DFT results

1. HfZrN$_2$ in #187, vanadium atom occupying a Zr lattice site, substituted fraction x = 1/9: DFT-PBEsol density of states within about 0.4 eV of the Fermi energy 0.283 states/eV per atom
2. Ru$_6$Ga$_5$Al in #47, neutral Ru monovacancy (next to 8 Ga), cell size N$_{atoms}$ = 24: BLYP density of states within about 0.4 eV of the Fermi energy 0.742 states/eV per atom
3. TiCrC$_2$ in #166, neutral Cr monovacancy, cell size N$_{atoms}$ = 28: revTPSS (remark: doubtful: the average over energy may be far from the value at the Fermi level itself, and can even change the other way) density of states within about 0.4 eV of the Fermi energy 0.489 states/eV per atom
4. BeTiCTe in #160, neutral Be monovacancy, cell size N$_{atoms}$ = 28: RPBE density of states within about 0.4 eV of the Fermi energy 0.451 states/eV per atom
5. WN in #186: DFT-PBE density of states within about 0.4 eV of the Fermi energy 0.676 states/eV per atom
6. tetragonal PbVO$_3$, neutral O monovacancy (1-fold site), cell size N$_{atoms}$ = 30: DFT (r2SCAN) density of states within about 0.4 eV of the Fermi energy 0.139 states/eV per atom, degree of spin polarisation around E$_F$ 95.58 %, total spin magnetic moment of the cell 8 μB, highest spin moment of any atom 1.731 μB
7. W2CuAl5 in P4/mmm: DFT (r2SCAN) density of states within about 0.4 eV of the Fermi energy 0.115 states/eV per atom
8. ScFeGe in P31m: DFT (r2SCAN) density of states within about 0.4 eV of the Fermi energy 0.545 states/eV per atom, degree of spin polarisation around E$_F$ -32.95 %, highest spin moment of any atom 2.921 μB; vs experiment: ScFeGe (hexagonal Fe2P-type, P-62m): ordered moment 0.53 μB (single crystal, for Fe, 4 K, single-crystal neutron diffraction)